Formula; Symmetry; Functional; Average volume per atom [Å3/atom]; lab value
trigonal OsIn36Te18Se17; P3m1, trigonal; r2SCAN+rVV10; 31.5; -
Zn4TeSe3; I-42m; r2SCAN; 24.1; -
LaSb3O9; P21/m; r2SCAN; 12.9; volume = 13.25 Å³/atom (293 K, diffraction)
orthorhombic Ta2PrN4; Cmcm, orthorhombic; r2SCAN; 12.3; -